Simulation summary

Q: What does r2SCAN give for Mn2CoIn in F-43m (-0.5% biaxial strain in the (111) plane) (remark: not the ground state)?
A: The lowest zone-center optical phonon frequency (negative if imaginary) is 141.6 cm⁻¹.

Task: estimate the r2SCAN result for W3Mo in Pmm2 (remark: doubtful).
Answer: near-Fermi-level density of states (DOS, window half-width ≈ 0.2 eV) 0.324 states/eV per atom

Q: What does vdW-DF3-opt2 give for antifluorite Mg2Si (+2% [111] uniaxial strain)?
A: The volume is 21.5 Å3/atom.
Experimentally, unstrained Mg2Si (Fm-3m) has a volume of 21.34 Å³/atom (diffraction).

Task: estimate the PBEsol result for GeLa2Ni3 in P-6m2 (ε_biax = +0.5% in the (0001) plane).
Answer: lowest zone-center optical phonon frequency (negative if imaginary) 76.70 cm⁻¹

Q: What does r2SCAN give for CsH2N in Cm (ε_biax = +1% in the (100) plane) (remark: without LO-TO splitting)?
A: The highest phonon wavenumber at q = 0 (without LO–TO splitting) is 3436 cm⁻¹.

Task: estimate the PET-OMat-S (machine-learned potential) result for AuIn4Sb5 in R3m.
Answer: formation energy per atom -0.05 eV atom⁻¹

Task: estimate the r2SCAN result for AuSr2 in Cmce (fixed Ba2Au cell).
Answer: near-Fermi-level density of states (DOS, window half-width ≈ 0.2 eV) 0.753 states/eV per atom

Task: estimate the HSE06 result for Cd6MgSe3Te4 in R3m.
Answer: formation energy per atom -0.73 eV atom⁻¹

Task: estimate the r2SCAN result for LaMo2N6Y in Amm2 (ε_biax = -1.5% in the (010) plane).
Answer: length of lattice vector a 6.069 Å, b lattice parameter 3.527 Å, length of lattice vector c 13.20 Å, density 5.921 g/cm³, average distance from each atom to its closest neighbor 1.957 Å and minimum distance from Y to its nearest neighbors 2.413 Å

Task: estimate the PBEsol result for RaPbSO6 in P312 (remark: without LO-TO splitting).
Answer: highest phonon wavenumber at q = 0 (without LO–TO splitting) 691 cm⁻¹

Task: estimate the r2SCAN result for MoTaWZr in Pm.
Answer: ⟨dNN⟩ (Zr site, 14-fold coordination) 3.040 Å

Task: estimate the r2SCAN result for GeHfMgO5 in Cmc21.
Answer: largest normal-mode wavenumber at the simulation cell's Brillouin-zone center 779.1 cm⁻¹ and mixing energy relative to MgGe2O5 and MgHf2O5 in the Cmcm structure 38.84 meV per atom

Q: What does PET-OMat-S (machine-learned potential) give for Ga5IrSc in P4/mmm?
A: The volume is 17.5 Å3/atom.

Task: estimate the HSE06 result for Hf4NiZn in Cmmm.
Answer: near-Fermi-level density of states (DOS, window half-width ≈ 0.2 eV) 0.327 states/eV per atom

Task: estimate the vdW-DF2 result for Co2AlSi in Fm-3m.
Answer: incompressibility 173 GPa

Q: What does SOGGA11 give for Co4Ni2Pt3 in C2/m?
A: The theoretical E_gap is 0.00 eV.